First-principles data

Q: What does r2SCAN+rVV10 give for monoclinic F2 I2 O6 Sn1 (space group #4)?
A: The computed largest gap near EF is 4.019 eV and the computed highest occupied to lowest unoccupied eigenvalue gap is 4.019 eV.
Experimentally, F2 I2 O6 Sn1 (P21) has a band gap of 4.08 eV.

Q: What does HISS+SOC give for a neutral Al antisite on the Ga site (site 3 of 4) in orthorhombic Al1 As1 Ga4 Sb4 (space group #44) (50 atoms per supercell)?
A: The computed largest gap near EF is 1.067 eV and the computed highest occupied to lowest unoccupied eigenvalue gap is 1.067 eV.

Task: estimate the hybrid DFT (HSE06) result for a neutral Rb antisite on the K site in monoclinic Au2 K1 Rb3 Sb2 (space group #6) (32 atoms per supercell).
Answer: computed largest gap near EF 1.608 eV and computed highest occupied to lowest unoccupied eigenvalue gap 1.608 eV

Task: estimate the hybrid DFT (HSE06) result for a neutral Te-site vacancy (next to 2 Cd and 2 Zn) in orthorhombic Cd1 Te4 Zn3 (space group #25) (32 atoms per supercell).
Answer: computed largest gap near EF 2.243 eV and computed highest occupied to lowest unoccupied eigenvalue gap 2.243 eV

Q: What does PBE0 give for tetragonal Cs5 Cu1 O2 Te1 (space group #123)?
A: The computed largest gap near EF is 2.656 eV and the computed highest occupied to lowest unoccupied eigenvalue gap is 2.656 eV.

Task: estimate the optPBE-vdW result for a two-dimensional structure of P1 S19 Te4 Zr12.
Answer: computed largest gap near EF 0.805 eV and computed highest occupied to lowest unoccupied eigenvalue gap 0.000 eV

Q: What does hybrid DFT (HSE06) give for N substituting for O (site 1 of 3) in Ba2Lu2O5 (space group Ima2) (1 in 20)?
A: The computed largest gap near EF is 1.982 eV, the computed highest occupied to lowest unoccupied eigenvalue gap is 1.982 eV, the total magnetic moment per cell is 1 Bohr magnetons and the highest spin magnetic moment among all atomic sites is 0.744 Bohr magnetons.

Task: estimate the HSE06+D3(BJ) result for a neutral W vacancy (next to 6 Se) in W3MoSSe7 (space group Cm) (24-atom cell).
Answer: computed largest gap near EF 0.235 eV and computed highest occupied to lowest unoccupied eigenvalue gap 0.156 eV